RbYCr₂O₆ in #123, uniaxial [100] strain of -2.4% by HSEsol → highest spin moment of any atom 1.809 μ_B
Cr₅B₂P in #140 by DFT (PBE) → highest spin moment of any atom 0.000 μ_B
SrMn₂As₂ in #164, antiferromagnetic order between adjacent (112̄0) planes by HSE03 → highest spin moment of any atom 4.206 μ_B; vs lab value: SrMn2As2 (trigonal CaAl2Si2-type, P-3m1): ordered moment = 3.6 μB (for Mn, neutron diffraction)
NaMn₂InS₄ in #121 by PBE+U → highest spin moment of any atom 4.522 μ_B
Ti3VO8 in P-4m2 by rSCAN → highest spin moment of any atom 1.047 μ_B
Cs₃FeZn₂F₉ in #194 by DFT (r2SCAN) → highest spin moment of any atom 3.710 μ_B
Na2CrV2O8 in Pba2 by PBE+U → highest spin moment of any atom 2.040 μ_B
Na₄CuPdF₈ in #2, (100) plane strained biaxially by -1.6% by DFT (r2SCAN) → highest spin moment of any atom 0.761 μ_B
CuNiCrF₆ in #150 by DFT (r2SCAN) → highest spin moment of any atom 3.040 μ_B
HfMoS₄, freestanding sheet by optB86b-vdW (remark: doubtful) → highest spin moment of any atom 0.000 μ_B
Ru2Co2Ni in R3m by DFT (PBEsol) → highest spin moment of any atom 1.689 μ_B
Cr2IrC2 in Immm by DFT (PBE) → highest spin moment of any atom 0.740 μ_B